DFT results

With BLYP, we obtain for chalcopyrite ZnGeAs2 (remark: without LO-TO splitting) an ω_max(Γ) of 243 1/cm. Measurements on it find a highest zone-centre phonon of 276 cm⁻¹ (room-temperature micro-Raman).
Calculations on Hg2SeTe (P-4m2, tetragonal) ([001] axis strained uniaxially by -4.5%) with PBE (remark: without LO-TO splitting) yield an ω_max(Γ) of 141 1/cm.
With PBE, we obtain for a sheet of Bi2Te3 (remark: without LO-TO splitting) an ω_max(Γ) of 142 1/cm.
Calculations on rock-salt LaP (Fm-3m, cubic) (under biaxial strain of +3% in the (001) plane) with PBEsol (remark: without LO-TO splitting) yield an ω_max(Γ) of 199 1/cm.
Calculations on rock-salt ScN (Fm-3m) (-3% biaxial strain in the (001) plane, other dimensions held) with PBEsol (remark: without LO-TO splitting) yield an ω_max(Γ) of 399 1/cm. Measurements on ScN (Fm-3m) find a highest zone-centre phonon of 340.7 cm⁻¹ (film, spectroscopic ellipsometry).
Calculations on HfZr5N6 (C2/m, monoclinic) with PBEsol (remark: without LO-TO splitting) yield an ω_max(Γ) of 521 1/cm.
With r2SCAN, we obtain for NaCl-type NaI ([111] axis strained uniaxially by -1.5%) (remark: doubtful: differences from other cells or methods may come from unequal k-meshes, smearings or other settings; without LO-TO splitting) an ω_max(Γ) of 116 1/cm. Measurements on NaI (Fm-3m) find a highest zone-centre phonon of 115 cm⁻¹ (film, far-infrared transmission).
With EAM (force field), we obtain for Mg3Ag13 (P4mm, tetragonal) (remark: without LO-TO splitting) an ω_max(Γ) of 276 1/cm.
With PET-MAD-S 1.6 (machine-learned potential), we obtain for PbSiCSn (P3m1) (remark: without LO-TO splitting) an ω_max(Γ) of 728 1/cm.
Calculations on FeB-type TiSi (Pnma) (-1% uniaxial strain along [010]) with PET-OMat-S (machine-learned potential) (remark: without LO-TO splitting) yield an ω_max(Γ) of 447 1/cm.
With LDA, we obtain for CsCl (Pm-3m, cubic) ((110) plane strained biaxially by -4.5%, remaining dimensions unchanged) (remark: without LO-TO splitting) an ω_max(Γ) of 161 1/cm. Measurements on CsCl (Pm-3m) find a highest zone-centre phonon of 101 cm⁻¹ (film, far-infrared transmission).
With PET-OMAD-S (machine-learned potential), we obtain for TiMoS5 (Pm, monoclinic) (remark: without LO-TO splitting) an ω_max(Γ) of 421 1/cm.